Crystal	Symmetry	Case	experiment	Theory	Remark	Average volume per atom [Å³/atom]
β-vanadium(V) oxide	P21/m	+1.2% biaxial strain parallel to (001)	unstrained V2O5 (Pmmn): volume 12.91 Å³/atom (diffraction)	DFT-LDA	-	10.9
SnSe2	Fdd2	-	SnSe2 (P-3m1): volume 25.64 Å³/atom (diffraction)	WC	-	30.8
Pb3HgSTe3	R3m	-	-	PET-OMAD-S (machine-learned potential)	-	29.8
Au5Cu	Pmmm	-	-	PET-MAD-S 1.6 (machine-learned potential)	-	16.8
Pd3Mg	I4/mmm	-	-	PET-OMAD-S (machine-learned potential)	-	14.9
Y3Au3Ag3Al2Ga	Imm2	+1.2% uniaxial strain along [001]	-	PET-MAD-S 1.6 (machine-learned potential)	-	19.7
LaFeGe	I41md	-	-	HSE12s	not the ground state	24.0
Ti-Ir-Pt-Au compound TiIrPtAu	Pmmm	-	-	PET-OMat-S (machine-learned potential)	-	15.6
Ca2Sb2O7	C2/m	-	Ca2Sb2O7 (Fd-3m): volume 12.27 Å³/atom (diffraction)	r2SCAN meta-GGA	-	16.1
CaCuN	P42/mmc	-	-	r2SCAN meta-GGA	-	15.2
ordered Hf0.75Zr0.25S2	Pm	-	-	rVV10	-	23.1
Ca6HfSe7S	I4mm	-	-	DFT-LDA	-	25.0